Pt substituting for Cu in chalcopyrite CuInS2 in I-42d (10% Pt) was studied in HSE06, where its computed widest gap near the Fermi level equals 0.474 eV and its computed gap between filled and empty levels equals 0.000 eV. Experiment gives undoped CuInS2 (I-42d) a band gap of 1.5 eV (optical absorption and thermoreflectance).

Within optB86b-vdW, the Bi_Sr defect in Sr2SnO4 in Cmce (1 out of 8) is found to have a computed widest gap near the Fermi level of 2.618 eV and a computed gap between filled and empty levels of 0.000 eV. As measured, undoped Sr2SnO4 (Cmce) has an optical gap of 4.6 eV (roughly, at an unstated temperature, by optical absorption).